Simulation summary

We ran r²SCAN on monoclinic Ni₂InSb in P2₁, monoclinic and found that its density of states within about 0.2 eV of the Fermi energy is 0.409 states/eV per atom.
When trigonal CaCd₂P₂ in P3̄m1, trigonal (at 6 GPa) is calculated with PBE+D3, the hole eff. mass (directional harmonic avg.) is 0.203 m_e.
When tetragonal IrMn in P4/mmm, tetragonal (+1.5% uniaxial strain along [110]) is calculated with GGA-PBE (remark: doubtful), the magnetic moment is 0.56 μ_B/atom.
When trigonal dicalcium nitride hydride in P3̄m1, trigonal (+3% shear strain between [11-20] and [1-100]) is calculated with HSE06@PBE, the calculated minimum direct energy gap is 2.765 eV.
When rhombohedral ScLaBiAlO₆ in R3, rhombohedral is calculated with DFT-LDA, the electron effective mass m* is 0.48 m_e.
We ran GGA-PBEsol on erniggliite (Tl₂As₂SnS₆) and found that its volume per atom is 24.9 A^3/atom. Measurements on it find a volume of 25.17 Å³/atom (diffraction).
When orthorhombic WMoSe₂Te₂ in Imm2, orthorhombic is calculated with rSCAN, the electron effective mass m* is 0.50 m_e.
We ran GGA-PBE on tetragonal barium iron tantalate in P4/mmm, tetragonal and found that its magnetic moment is 0.37 μ_B/atom.
We ran GGA-PBEsol on trigonal Cd₂ZnSe₃ in P3m1, trigonal (-0.75% biaxial strain in the (11-20) plane) and found that its lattice parameter a is 4.171 Å, its lattice constant c is 20.60 Å, its mass per unit volume is 5.596 g/cc, its mean NN distance is 2.531 Å, its d_min(Zn–first shell) is 2.437 Å and its maximum distance from Zn to its first-shell neighbors is 2.519 Å.
When CoAg in Pm-3m is calculated with GGA-PBEsol, the magnetic moment is 0.80 μ_B/atom.
When brookite titanium(IV) oxide (-3% biaxial strain in the (001) plane) is calculated with GGA-PBE, the total energy per atom referenced to zero strain is 19.79 meV/atom and the half-trace of the in-plane stress tensor (compression negative) is -9.482 GPa.
When a free-standing 2D crystal of Al₄Te₂SeS is calculated with GGA-PBE (remark: doubtful), the electron affinity (EA) is 3.76 eV.
We ran GGA-PBE on monoclinic TaNbAsP in Cm, monoclinic and found that its lattice parameter a is 12.08 Å, its lattice parameter b is 3.425 Å, its lattice constant c is 6.764 Å, its mass per unit volume is 9.389 g/cc, its mean NN distance is 2.561 Å and its conventional unit-cell parameter β is 106.3 deg.
When Au2Ni3In2 in Cm is calculated with GGA-PBE, the volume per atom is 16.9 A^3/atom.
When tetragonal Cs₂AuPBr₆ in P4/mmm, tetragonal (on the lattice of Cs2AuPI6) is calculated with PBEsol+D3(BJ), the calculated E_gap is 0.00 eV.
When rhombohedral Th₃Au₄ in R3̄, rhombohedral is calculated with r²SCAN, the density of states within about 0.4 eV of the Fermi energy is 0.884 states/eV per atom.
We ran PW91 on Cu3Bi2 in P-3m1 and found that its density of states within about 0.2 eV of the Fermi energy is 0.410 states/eV per atom.
When 3R-tungsten(IV) sulfide is calculated with rVV10, the stiffness matrix element C33 is 52.77 GPa and the stiffness matrix element C44 is 14.47 GPa.
We ran GGA-PBEsol on a free-standing 2D crystal of germanium(II) selenide (+3% uniaxial strain along a shortest lattice vector) and found that its in-plane transverse strain is -1.914 %.
When tetragonal HfZr₂TiO₈ in P4̄2m, tetragonal is calculated with WC (remark: doubtful: it includes the strain energy of another functional's geometry), the formation enthalpy is -3.42 eV per atom.
We ran DFT-LDA on orthorhombic In₃GaTe₂Se₂ in F222, orthorhombic and found that its volume per atom is 27.1 A^3/atom.
We ran GGA-PBEsol on Pd3Ag3Sn2 in Pmm2 (remark: without LO-TO splitting) and found that its maximum zone-center phonon frequency (no LO-TO splitting) is 188 cm-1.
When orthorhombic Zn₇SSe₆ in Imm2, orthorhombic (+2.4% uniaxial strain along [100]) is calculated with GGA-PBEsol, the total energy per atom referenced to zero strain is 2.890 meV/atom and the σ (uniaxial, tension positive) is 1.851 GPa.
When cubic NaLaHf₂O₆ in Fm3̄m, cubic is calculated with GGA-PBE, the lattice parameter a is 8.216 Å, the mass per unit volume is 7.363 g/cc and the mean NN distance is 2.224 Å.